Crystal & Symmetry & Functional & Mean atomic volume [A^3/atom] & expt. \\
\hline
LuSnSbO₆ & P312 & r²SCAN & 12.7 & - \\
Sc₉Al₃O₂ & P3̄m1 & r²SCAN & 18.3 & - \\
Sr₃Cu₄Zn₄ & Immm & r²SCAN & 21.3 & - \\
BaAgO2 & P4/mmm & PBEsol & 16.3 & - \\
BeGa2O4 & P21/m & r²SCAN & 11.2 & - \\
Al₂AsP & P4̄m2 & r²SCAN & 21.7 & - \\
NbMo₄ & C2/m & r²SCAN & 16.0 & - \\
Nb4FeSi & P4/mcc & r²SCAN & 16.2 & - \\
Rb2PdF6 & Fm-3m & r2SCAN+rVV10 & 16.5 & volume 17.48 Å³/atom (diffraction) \\
K₂TlGdI₆ & C2 & r2SCAN+rVV10 & 45.8 & - \\
In(SeO₃)(OH) & P1̄ & HSE06 & 13.3 & - \\
Zn₂GaO₂N & P6₃mc & HSE06 & 11.7 & - \\
Sr₃V₂O₈ (strontium orthovanadate) & R3̄m & r²SCAN & 14.1 & volume 14.10 Å³/atom (diffraction) \\
SrPdCuAl₅ & P4mm & r²SCAN & 19.1 & - \\
BaAg2SiSe4 & I222 & r²SCAN & 26.5 & - \\
MgPdF₆ & R3̄ & r²SCAN & 12.0 & volume 12.06 Å³/atom (diffraction) \\
MnVO₄ & Cmcm & HSE06 & 11.8 & - \\
La₂SnO₅ & P2₁/c & r²SCAN & 15.5 & - \\
InSiS₃ & P3̄1m & r²SCAN & 23.0 & - \\
InAlSe₂ & I4/mcm & HSE06 & 25.8 & - \\
Sc3Pt2 & I4/mmm & r2SCAN+rVV10 & 18.7 & - \\
Y₃Mg₅ & Cmmm & r²SCAN & 26.5 & - \\
ZnSe (zinc selenide) & P6₃mc & HSE06 & 23.2 & ZnSe (F-43m): volume 22.55 Å³/atom (diffraction) \\
Ti₈GeSi₇ & P1̄ & r²SCAN & 14.9 & - \\
Gd₂NiAs₂ & P6₃/mmc & r²SCAN & 21.2 & - \\
HgP₄ & P3̄m1 & r2SCAN+D4 & 22.4 & - \\
ThB12 & Fm-3m & r²SCAN & 8.4 & - \\
CaFe2O4-type BaLa₂O₄ & - & r2SCAN+rVV10 & 17.6 & - \\
Ti₂CuGe₄ & Cmcm & r²SCAN & 15.4 & - \\
TiO(SO4) & Pnma & r²SCAN & 13.7 & volume 12.95 Å³/atom (298 K, diffraction) \\
Ge₂Se₃ & R3̄m & optB86b-vdW & 22.2 & - \\
NaAcS₂ & R3̄m & HSE06 & 27.4 & - \\